Within vdW-DF3-opt2, trigonal InSiS$_{3}$ (P$\bar{3}$1m) ((0001) biaxial strain, ε$_{∥}$ = +1%, ε$_{⊥}$ = 0) is found to have a lowest optical phonon frequency at Γ (imaginary shown as negative) of 45.61 cm-1. Within HSE06 hybrid DFT, tetragonal NbTaV (I4mm) is found to have a DOS within ~0.2 eV of E$_{F}$ of 1.240 states/eV per atom, an avg. Fermi velocity v$_{F}$ of 4.563 10⁵ m/s, a stiffness matrix element C11 of 292.6 GPa, a stiffness matrix element C12 of 131.1 GPa, a stiffness matrix element C13 of 156.1 GPa and a stiffness matrix element C33 of 268.7 GPa. Within HSE06 hybrid DFT, orthorhombic Ga$_{2}$AlCo$_{4}$Ge (Pmmm) is found to have a DOS within ~0.4 eV of E$_{F}$ of 0.296 states/eV per atom, a spin polarization near the Fermi level of -15.81 % and a maximum spin magnetic moment on a single atom of 1.072 μB. Within PET-OMat-S (machine-learned potential), ZrCo2Zn (Fm-3m) (remark: without LO-TO splitting) is found to have a maximum zone-center phonon frequency (no LO-TO splitting) of 222 cm-1. Within DFT (PBEsol), orthorhombic Al$_{3}$PtWTi (Amm2) is found to have an electrical resistivity at 300 K of 32 uOhm cm. Within DFT (PBEsol), KNaMg2As2 (P4mm) is found to have a stiffness matrix element C33 of 42.17 GPa, a stiffness matrix element C44 of 10.07 GPa, a Poisson's ratio (Hill) of 0.273, a longitudinal sound speed in the polycrystalline material of 4.253 km s⁻¹, a polycrystalline shear wave velocity of 2.378 km s⁻¹ and a Debye temperature Θ$_{D}$ from the average sound velocity of 270.3 K. trigonal TaVCN (P31m) was studied in LAK, where its average volume per atom equals 11 Å³ per atom. Ag2HgGeSe3Te (Cm) (at 4 GPa) was studied in HSE12, where its calculated bandgap equals 0.9 eV. tetragonal VMgGe (P4/nmm) was studied in r2SCAN meta-GGA, where its a-axis length equals 3.828 angstrom, its c equals 6.803 angstrom, its mass density equals 4.928 g cm⁻³ and its mean nearest-neighbour distance equals 2.637 angstrom. Mg3Hg2ZnSe6 (P3m1) was studied in TPSS (remark: doubtful: it includes the strain energy of another functional's geometry), where its formation enthalpy equals -0.8 eV per atom. Within MACE-MPA-0 (machine-learned potential), rhombohedral TaAu$_{3}$SeTe$_{3}$ (R3m) is found to have a stiffness matrix element C44 of 10.81 GPa, a Poisson's ratio (Hill) of 0.305, a longitudinal sound speed in the polycrystalline material of 2.194 km s⁻¹, a polycrystalline shear wave velocity of 1.163 km s⁻¹ and a Debye temperature Θ$_{D}$ from the average sound velocity of 124.2 K. cubic Cu$_{4}$ZrMg (F$\bar{4}$3m) was studied in r2SCAN meta-GGA, where its average volume per atom equals 14 Å³ per atom. TaTiWSi6 (Fmm2) was studied in r2SCAN meta-GGA, where its mass density equals 7.676 g cm⁻³, its mean nearest-neighbour distance equals 2.623 angstrom, its a-axis length equals 4.570 angstrom, its b-axis lattice constant equals 8.030 angstrom, its c equals 13.70 angstrom and its ⟨d⟩ from the Ti site to its 10 NNs equals 2.658 angstrom. Within HSE06 hybrid DFT, Li4Cl3Br (Pm-3m) (+2.4% biaxial strain in the (001) plane, other dimensions held) (remark: without LO-TO splitting) is found to have a maximum zone-center phonon frequency (no LO-TO splitting) of 281 cm-1. rhombohedral In$_{2}$NAs (R3m) (constrained to the In$_{2}$NP lattice) was studied in HSE06 hybrid DFT, where its calculated bandgap equals 0.0 eV. monoclinic SnMgP$_{2}$O$_{8}$ (C2/m) (-0.5% isotropic strain within the (100) plane) was studied in HSE06 hybrid DFT, where its calculated min. direct gap equals 5.032 eV. Within DD-r2SCANH, orthorhombic Bi$_{6}$Ca$_{4}$O$_{13}$ (Amm2) (at 20 GPa) is found to have a calculated min. direct gap of 3.184 eV. Measurements on Bi6Ca4O13 (Amm2) at ambient pressure find a band gap of 2.82 eV (powder, diffuse reflectance). Within DFT (PBEsol), NiCo3GeSi3 (R3) (remark: without LO-TO splitting) is found to have a maximum zone-center phonon frequency (no LO-TO splitting) of 421 cm-1. tetragonal CoMg$_{4}$ (I4/m) was studied in WC, where its average volume per atom equals 18 Å³ per atom. Within r2SCAN meta-GGA, monoclinic ordered Hg$_{0.5}$Zn$_{0.5}$Se$_{0.75}$S$_{0.25}$ (C2) is found to have an average volume per atom of 25 Å³ per atom. Cu2ZnIn2Se2S3 (Cm) was studied in PBEsol+D3(BJ), where its calculated bandgap equals 0.0 eV. Within PET-MAD-S 1.6+D3(BJ) (machine-learned potential), orthorhombic Ga$_{2}$SSe$_{2}$ (Imm2) is found to have a formation enthalpy of -0.8 eV per atom. Within PET-OMat-S (machine-learned potential), TiV4Mo3 (P4/mmm) is found to have an average volume per atom of 15 Å³ per atom. Within r2SCAN meta-GGA, Zn4O3S (I-42m) (at 8 GPa) is found to have a low-frequency dielectric constant of 9.